With HSE06 hybrid DFT, we obtain for Mg3Zn2S3Se2 [R3m] a calculated band gap of 3.17 eV. Calculations on AlBN2 [Pmc2_1] (-1.2% equibiaxial strain in (100)) with r2SCAN meta-GGA (remark: without LO-TO splitting) yield an ω_max(Γ) of 1044 1/cm. Calculations on ZrBaO3 [Imma] with rigid-ion Morse (force field) (remark: doubtful) yield a cell volume per atom of 14.8 Å3/atom. Measurements on ZrBaO3 (Pm-3m) find a volume of 14.73 Å³/atom (diffraction). Calculations on ZnSr3O4 [Cmmm] with rigid-ion Morse (force field) (remark: doubtful: it relaxed to a cell whose proportions differ from the given one's by over 8%) yield a Hill shear modulus of 34.69 GPa, an E_Hill of 89.82 GPa, a Poisson's ratio ν_H in the Hill approximation of 0.295, a longitudinal acoustic velocity (polycrystalline average) of 4.721 km/s, a polycrystalline shear wave velocity of 2.547 km/s and a θ_D from elastic constants of 341.5 K. Calculations on TaTiGe [P4/nmm] with PBEsol+DMFT yield a largest lasting magnetic moment of any d shell in the paramagnetic regime of 0.150 μB, an instantaneous d-shell moment (maximum over sites) of 1.637 μB and a quasiparticle mass renormalization of 1.133. Calculations on AlPt2Mg [I4/mmm] with PET-OMat-S (machine-learned potential) (remark: without LO-TO splitting) yield an ω_max(Γ) of 333 1/cm. Calculations on ScZrRuIr [F-43m] with DFT-LDA yield a formation energy of -0.85 eV atom⁻¹. Calculations on Al4NP2As [R3m] (6 GPa) with r2SCAN meta-GGA yield an a-axis lattice constant of 3.647 Å, a unit-cell parameter c of 36.22 Å, a theoretical density of 3.090 g cm⁻³, an avg. NN distance r_NN of 2.171 Å and an average first-shell bond length around the Al site of 2.241 Å. With DFT (PBEsol), we obtain for AgAu2SrGe [Imm2] an incompressibility of 81 GPa. With r2SCAN meta-GGA, we obtain for CaAg2Sn [P4/mmm] a theoretical density of 7.007 g cm⁻³, an avg. NN distance r_NN of 3.114 Å, an a-axis lattice constant of 4.595 Å, a unit-cell parameter c of 4.204 Å and a ⟨d⟩ from the Ag site to its 8 NNs of 3.114 Å. Calculations on MgSc2Sn [P4/mmm] with revTPSS yield a formation energy of -0.48 eV atom⁻¹. Calculations on K2PbSnAs2 [P3m1] with DFT (PBEsol) (remark: without LO-TO splitting) yield an ω_max(Γ) of 206 1/cm. With DFT (PBEsol), we obtain for Zn3PdN [Pm-3m] a formation energy of 0.14 eV atom⁻¹. Calculations on Al2In3AsSb4 [R3m] (-1% equibiaxial strain in (10-10)) with r2SCAN meta-GGA yield a lowest ω_opt(Γ) (< 0 if imaginary) of 28.12 1/cm. With optB86b-vdW, we obtain for SrCu2O2 [I41/amd] (+2% uniaxial strain along [001]) an E(ε) − E(0) of 2.411 meV/atom and a uniaxial stress (tension positive) of 2.640 GPa. With GW (G0W0@r2SCAN), we obtain for CaAl2SiGeO8 [P3] a calculated band gap of 7.44 eV. Calculations on NbYO4 [Cmmm] with DFT (PBEsol) yield a polycrystalline shear wave velocity of 3.850 km/s and a θ_D from elastic constants of 544.2 K. With vdW-DF2, we obtain for AgKH2F4 [I422] a cell volume per atom of 13.1 Å3/atom. Calculations on MoV3Ta2 [R-3m] with HSE12s yield a cell volume per atom of 15.2 Å3/atom. With r2SCAN meta-GGA, we obtain for Zn2HgCd3S6 [P3m1] an a-axis lattice constant of 4.031 Å, a unit-cell parameter c of 20.00 Å, a theoretical density of 5.079 g cm⁻³ and an avg. NN distance r_NN of 2.438 Å. Calculations on Mg2BeP2 [P3m1] with DFT (PBEsol) yield a static k value of 18.2. With BEEF-vdW, we obtain for AgPtTi4 [P4/mmm] a near-Fermi-level density of states (DOS, window half-width ≈ 0.2 eV) of 0.633 states/eV per atom. With PBEsol+D3, we obtain for AlGa2InN2P2 [Pm] a cell volume per atom of 16.3 Å3/atom. Calculations on GaPdZrLi [F-43m] with DFT (PBEsol) yield a reciprocal of the direction-averaged inverse hole effective mass of 0.723 m₀, a Hill shear modulus of 64.45 GPa, an E_Hill of 165.2 GPa, an elastic tensor component C11 of 172.9 GPa and an elastic tensor component C12 of 102.7 GPa.